At the r2SCAN level, NbCu2 in P6/mmm shows a net magnetic moment μ of 0.00 μ_B/atom.

According to r2SCAN, Na3Sc2TiSe6 in P-3m1 has a compression modulus of 49 GPa.

According to HSE06, triclinic Ti5O8 (titanium oxide) in No. 1 has a theoretical density of 4.34 g cm⁻³ and a decomposition energy ΔEd (compound minus competing phases) of 176 meV per atom.

At the r2SCAN+rVV10 level, rhombohedral LiO2 (lithium oxide) in No. 166 (remark: the magnetic order is undecided) shows a net magnetic moment μ of 0.00 μ_B/atom.

At the r2SCAN level, triclinic SrCuC (strontium copper carbide) in No. 2 shows a V/N of 18.8 Å³/atom.

According to r2SCAN+rVV10, orthorhombic MgTe (magnesium telluride) in No. 36 has a compression modulus of 37 GPa.

At the PBEsol level, monoclinic ordered FeAs0.5P0.5 in No. 11 shows a V/N of 11.9 Å³/atom.

At the r2SCAN+U+rVV10 level, orthorhombic Na2FeI4 (sodium iron iodide) in No. 38 shows a theoretical density of 4.27 g cm⁻³ and a decomposition energy ΔEd (compound minus competing phases) of 92 meV per atom.

At the PBEsol+DMFT at 600 K with a fixed double counting, paramagnetic level, tetragonal Co-Rh-Be-Al compound Co2Rh4Be3Al2 in No. 139 (double counting: fixed, bands: pbesol, kelvin: 600) shows a DMFT bandgap Eg in the PM phase of 0.0 eV, a mass enhancement m*/m from DFT+DMFT of 2.03, a Sommerfeld constant per formula unit calculated within DMFT of 64.4 mJ/(mol K²), a largest persistent on-site moment along one axis in the paramagnetic DMFT solution of 0.73 Bohr magnetons and a largest unscreened (instantaneous) local moment along one axis within DMFT of 1.54 Bohr magnetons.

At the r2SCAN+U level, orthorhombic CoSc2ZrO6 (cobalt scandium zirconium oxide) in No. 73 shows an enthalpy of formation of -3.35 eV per atom.

At the r2SCAN+D4 level, triclinic W26S53 (tungsten sulfide) in No. 1 shows an enthalpy of formation of -0.88 eV per atom.

At the r2SCAN level, a (111)-oriented surface of orthorhombic K2TlBi2F10 (potassium thallium bismuth fluoride) in No. 47 shows an E_surf of 0.29 J/m².

According to r2SCAN+rVV10, monoclinic MgMn2Rh2P4 (magnesium manganese rhodium phosphide) in No. 11 has an enthalpy of formation of -0.63 eV per atom.

According to r2SCAN+rVV10, a (11-20)-oriented surface of trigonal V-Mn-Co compound V2MnCo3 in No. 164 has an E_surf of 2.90 J/m².

According to r2SCAN+rVV10, a (100)-oriented surface of monoclinic SiS2 in No. 14 has an E_surf of 0.12 J/m².

At the r2SCAN level, monoclinic Ca2UO5 (calcium uranium oxide) in No. 14 shows a theoretical density of 5.67 g cm⁻³ and an E_coh of 6.40 eV per atom. As measured, Ca2UO5 (P21/c) has a density of 5.55 g/cm³ (294.65 K).

At the r2SCAN+rVV10 level, a (011)-oriented surface of monoclinic ZnGeSb2 in No. 14 shows an E_surf of 0.41 J/m².

At the r2SCAN+U level, Cu3Mn2SbO6 in C2/m shows a largest site-resolved magnetic moment of 4.26 Bohr magnetons, a spontaneous magnetization of 0.00 T and a lowest energy among non-FM spin configurations, referenced to FM of -14 meV per magnetic atom.

According to r2SCAN+rVV10, TiMn3RuP4 in P21/m has a theoretical density of 5.74 g cm⁻³, a decomposition energy ΔEd (compound minus competing phases) of 66 meV per atom, an E_coh of 4.75 eV per atom and a density of states at the Fermi energy of 0.45 per eV per atom.

At the r2SCAN+rVV10 level, Cs8AuTl3In5Ga3 in P63 shows a compression modulus of 14 GPa.

At the HSE06 level, orthorhombic CuFeVO5 (copper iron vanadium oxide) in No. 58 shows a theoretical band-gap energy of 3.32 eV.

At the r2SCAN level, tetragonal Co5Si3 (cobalt silicide) in No. 140 shows a V/N of 10.8 Å³/atom.

According to r2SCAN, ZnMo2O7 in C2/c has a net magnetic moment μ of 0.00 μ_B/atom.

At the r2SCAN+DMFT at 600 K with a fixed double counting level, FeNi6B3 in P63mc (double counting: fixed, bands: r2scan, kelvin: 600) shows a DMFT magnetic-ion character of the band-edge states (lesser of the two edge values, 0 if there is no gap or a broad band defines it) of 0.00 %.

At the r2SCAN level, triclinic Li2Ti2VN5 (lithium titanium vanadium nitride) in No. 2 shows a theoretical density of 3.57 g cm⁻³, a decomposition energy ΔEd (compound minus competing phases) of 14 meV per atom and an E_coh of 5.48 eV per atom.

According to r2SCAN+rVV10, rock-salt CaTe in Fm-3m has a V/N of 32.0 Å³/atom. Experimentally, CaTe (Fm-3m) has a volume of 31.93 Å³/atom (diffraction).

At the r2SCAN level, trigonal H2Si2O3 in No. 150 shows a G of 11 GPa and a Young modulus of 24 GPa.

At the r2SCAN level, hexagonal Hf6Ge (hafnium germanide) in No. 176 shows a theoretical band-gap energy of 0.00 eV.

According to r2SCAN, tetragonal AgCu2O4 (silver copper oxide) in No. 88 has an enthalpy of formation of -0.46 eV per atom.

At the r2SCAN level, monoclinic Pt3Ge5 (platinum germanide) in No. 4 shows a theoretical density of 11.00 g cm⁻³, a decomposition energy ΔEd (compound minus competing phases) of 10 meV per atom, an E_coh of 4.93 eV per atom and a density of states at the Fermi energy of 0.28 per eV per atom.

According to r2SCAN+rVV10, cubic MgAuSb (magnesium gold antimonide) in No. 216 has a compression modulus of 83 GPa.

At the r2SCAN level, orthorhombic La3MnFe2C6 (lanthanum manganese iron carbide) in No. 38 shows a V/N of 14.4 Å³/atom.